Simulation summary

[HSE06] K7AgO4 [Imm2, no. 44]: computed minimum direct band gap = 1.653 eV
[HSE06+D3] SiCl4 [I-43m, no. 217], at 2 GPa: computed minimum direct band gap = 7.421 eV, hole eff. mass (directional harmonic avg.) = 1.536 m_0
[rVV10] C6H14Fe2N4O4Se2 [P-1, no. 2]: computed minimum direct band gap = 1.432 eV
[r2SCAN] BaMoS4 [I4_1/a, no. 88], +2.4% biaxial strain in the (001) plane, other dimensions held: computed minimum direct band gap = 1.449 eV
[GLLB-SC] Ga8Se5S3 [P3m1, no. 156]: computed minimum direct band gap = 2.125 eV
[TM] 9R perovskite BaSiO3: computed minimum direct band gap = 4.032 eV
[r²SCAN50] ZnIn4P4Se [R3m] (remark: doubtful: the k-mesh, or the interpolation on it, may be too coarse): computed minimum direct band gap = 3.627 eV
[rVV10] HgInTeI [P3m1], -1.6% biaxial strain in the (0001) plane: computed minimum direct band gap = 0.646 eV
[HSE06+D3] 1T-HfSe2: computed minimum direct band gap = 2.238 eV, hole eff. mass (directional harmonic avg.) = 0.262 m_0; vs experiment: smallest direct gap 2.02 eV (1T, reflectivity)
[HISS] C22H4F8O2 [P-1, no. 2], at 6 GPa: computed minimum direct band gap = 2.599 eV
[PBEsol] SrCaHf2O6 [P4/mmm]: computed minimum direct band gap = 3.921 eV
[HSE06+D3] CBrN [I4mm, no. 107], at 2 GPa: computed minimum direct band gap = 5.867 eV, median optical transition energy E_med = 10.23 eV
[r2SCAN] Ga3Al2AsNP3 [C2221], +1.5% biaxial strain in the (001) plane, other dimensions held: computed minimum direct band gap = 1.426 eV
[HSE06+D3] CCl3F3Ge [C2/m, no. 12], +3% uniaxial strain along [100]: computed minimum direct band gap = 6.501 eV
[GW (G0W0@PBE)] ScLaAl2O6 [P-3m1, no. 164]: computed minimum direct band gap = 5.652 eV
[LDA] C5Cl3MnO5Sn [P21/c]: computed minimum direct band gap = 3.386 eV
[HSE06+D3] La4HF3Cl8 [Imm2, no. 44], at 1 GPa: computed minimum direct band gap = 5.561 eV
[HSE06] ZnSb2O6 [C2/m, no. 12], at 10 GPa: computed minimum direct band gap = 2.950 eV, hole eff. mass (directional harmonic avg.) = 1.266 m_0; vs experiment: ZnSb2O6 (P42/mnm) at ambient pressure: band gap 3.31 eV (single crystal, 295 K, UV-vis absorption edge)
[rVV10] CdSn3O4 [I4mm, no. 107], at 2 GPa: computed minimum direct band gap = 1.245 eV
[RS-DDH] C6H18Cl4P2Si [P21/c], at 2 GPa: computed minimum direct band gap = 7.030 eV
[HSE06+D3] WMo3Se8 [P-6m2], -2% biaxial strain in the (0001) plane: computed minimum direct band gap = 2.102 eV, hole eff. mass (directional harmonic avg.) = 0.640 m_0, strain-induced change in total energy = 13.09 meV per atom, mean in-plane stress (negative in compression) = -5.240 GPa
[HSE06+D3] CBr4 [C2/c], at 8 GPa: computed minimum direct band gap = 3.842 eV
[mBJ] ZrSi4C5 [R3m, no. 160], on the lattice of TiSi4C5: computed minimum direct band gap = 1.096 eV
[PBEsol] RhC6N6H3 [P-31m, no. 162], +1.2% biaxial strain in the (0001) plane: computed minimum direct band gap = 5.434 eV
[HSE06] K2Ti4O9 [C2/m]: computed minimum direct band gap = 4.975 eV; vs experiment: band gap 3.54 eV (optical absorption edge)
[HSE06] Ga2Al8P4Sb5As [C2, no. 5], +2% biaxial strain in the (001) plane: computed minimum direct band gap = 1.277 eV, strain-induced change in total energy = 6.420 meV per atom, mean in-plane stress (negative in compression) = 2.071 GPa
[HSE06] wolframite InNbO4: computed minimum direct band gap = 5.038 eV
[PBEsol] AlNbO4 [P2_12_12, no. 18], +0.5% biaxial strain in the (100) plane: computed minimum direct band gap = 2.571 eV
[HSE06] Hf2Zr2SSe7 [P3m1, no. 156], +3% biaxial strain in the (0001) plane, other dimensions held: computed minimum direct band gap = 1.815 eV
[HSE03] CaAg2S2 [P-3m1]: computed minimum direct band gap = 1.653 eV, hole eff. mass (directional harmonic avg.) = 0.461 m_0, median optical transition energy E_med = 6.162 eV
[rev-vdW-DF2] SiSb4Te7 [P-3m1] (remark: doubtful: the gap is so narrow that the bands may be crossed or inverted): computed minimum direct band gap = 0.091 eV
[DSH] Li7TaO6 [R3], +2.25% shear strain between [0001] and [11-20]: computed minimum direct band gap = 7.997 eV, median optical transition energy E_med = 13.10 eV